Task: estimate the DFT (r2SCAN) result for BaTi2O5 (space group Cmcm, #63).
Answer: calculated least direct gap 2.62 eV

Measurements on KI (Fm-3m) find a volume of 43.78 Å³/atom (diffraction).
Q: What does DFT (r2SCAN) give for KI (space group Cmcm, #63)?
A: The volume is 42.0 Å³/atom.

Task: estimate the r2SCAN+U+rVV10 result for V2O3F2 (space group C2/m).
Answer: density 3.95 g/cm³ and energy above competing phases 126 meV/atom

Q: What does DFT (r2SCAN) give for GaSi4As (space group P212121)?
A: The electronic permittivity by r2SCAN is 11.53.

Task: estimate the r2SCAN, for the best-conducting or the mean polarisation result for TaVMn2 (space group Fm-3m, #225) (remark: above a zero of ε1 at 0.69 eV that is too damped to count).
Answer: energy of the lowest plasmon for the best-conducting or the mean polarisation 11.06 eV

Experiment gives GaP (zincblende, F-43m) a highest zone-centre phonon of 365 cm⁻¹ (quoted experimental phonon frequency).
Task: estimate the harmonic phonons in HSE06 (as a correction to r2SCAN's) result for 6H-GaP.
Answer: lowest optical phonon at Γ (negative if imaginary) by HSE06 53 cm⁻¹, highest phonon at Γ without the LO shift by HSE06 398 cm⁻¹, lowest phonon among the waves that double the cell (negative if imaginary) by HSE06 29 cm⁻¹, most imaginary phonon (negative, or 0 if there is none) by HSE06 0 cm⁻¹, top of the phonon spectrum by HSE06 401 cm⁻¹ and mean phonon frequency by HSE06 252 cm⁻¹

Task: estimate the DFT (r2SCAN) result for MgZn4InAlO8 (space group Pm, #6) (temperature: 300, carriers: electrons, doping: 19).
Answer: ratio of the best axis's peak power factor with electrons at 300 K by AMSET to the worst axis's at that doping 3.3, peak figure of merit with electrons at 300 K for an assumed lattice 0.07, electrons' deformation potential 4.5 eV, electronic permittivity, as AMSET was given it 3.8, static permittivity, as AMSET was given it 9.4 and polar phonon's effective energy 61 meV

Q: What does r2SCAN0 give for K2HfO3 (space group Cmcm)?
A: The formation energy is -2.72 eV/atom.